hexagonal HSY (P-6m2, hexagonal), -0.8% (11-20) biaxial strain by DD-r2SCANH => calculated VBM–CBM gap 2.78 eV
monoclinic AgCNS (C2/c, monoclinic) by HSE => calculated VBM–CBM gap 3.52 eV [observed: AgCNS (C2/c): band gap 3.4 eV (powder, nanostructure, diffuse reflectance)]
orthorhombic cobalt monoboride (CoB) (Cmcm, orthorhombic), under +3.38% shear between [010] and [100] by HSE => calculated VBM–CBM gap 0.00 eV [observed: unstrained CoB (Pnma): band gap 0 eV (a metal, no gap)]
Ga4AlAs2P3 (Imm2) by LDA => calculated VBM–CBM gap 1.27 eV